{"formula": "B2 GaNi", "sg": "Pm3̄m", "case": "(110) biaxial strain, ε = -2%", "xc": "vdW-DF2", "electronic DOS in a window of about ±0.2 eV centered on the Fermi energy [states/eV per atom]": 0.525, "average electron speed at the Fermi level [10⁵ m/s]": 6.087, "ΔE vs. the undeformed cell [meV atom⁻¹]": 5.295, "mean in-plane normal stress in the tension-positive convention [GPa]": -2.446}
{"formula": "AuCoC₄", "sg": "R3̄m", "xc": "LDA", "electronic DOS in a window of about ±0.2 eV centered on the Fermi energy [states/eV per atom]": 0.399}
{"formula": "Al₈ScEu", "sg": "C2/m", "case": "-1.5% [010] uniaxial strain", "xc": "LDA", "electronic DOS in a window of about ±0.2 eV centered on the Fermi energy [states/eV per atom]": 0.529, "spin polarisation of the electronic states near the Fermi level [%]": 15.45, "max. atomic spin moment m_s [μ_B]": 6.514, "ΔE vs. the undeformed cell [meV atom⁻¹]": 0.667, "uniaxial stress (tension positive) [GPa]": -0.724}
{"formula": "FeZr₆Te₂", "sg": "P6̄2m", "case": "(0001) biaxial strain, ε = +3%", "xc": "vdW-DF-C09", "electronic DOS in a window of about ±0.2 eV centered on the Fermi energy [states/eV per atom]": 0.733}
{"formula": "ordered Ti₀.₅Hf₀.₅Si", "sg": "Pmmm", "xc": "SCAN", "electronic DOS in a window of about ±0.2 eV centered on the Fermi energy [states/eV per atom]": 0.466, "average electron speed at the Fermi level [10⁵ m/s]": 4.954}
{"formula": "bcc Fe", "sg": "Im-3m", "experiment": "ordered moment 2.2 μB (for Fe, neutron scattering), plasma energy 4.1 eV", "xc": "GGA-PBE", "electronic DOS in a window of about ±0.2 eV centered on the Fermi energy [states/eV per atom]": 0.966, "average electron speed at the Fermi level [10⁵ m/s]": 3.966, "spin polarisation of the electronic states near the Fermi level [%]": 45.80, "max. atomic spin moment m_s [μ_B]": 2.201, "direction-averaged ω_p [eV]": 6.700, "bulk resistivity × MFP, directional mean [10⁻¹⁶ Ω m²]": 5.421}
{"formula": "ordered Hf₀.₅Zr₀.₅TaSi₂", "sg": "Pmm2", "case": "(001) biaxial strain, ε = +1%", "xc": "GGA-PBEsol", "electronic DOS in a window of about ±0.2 eV centered on the Fermi energy [states/eV per atom]": 0.438}
{"formula": "ZnB₂CSi", "sg": "Pmn2₁", "xc": "GGA-PBE", "electronic DOS in a window of about ±0.2 eV centered on the Fermi energy [states/eV per atom]": 0.110}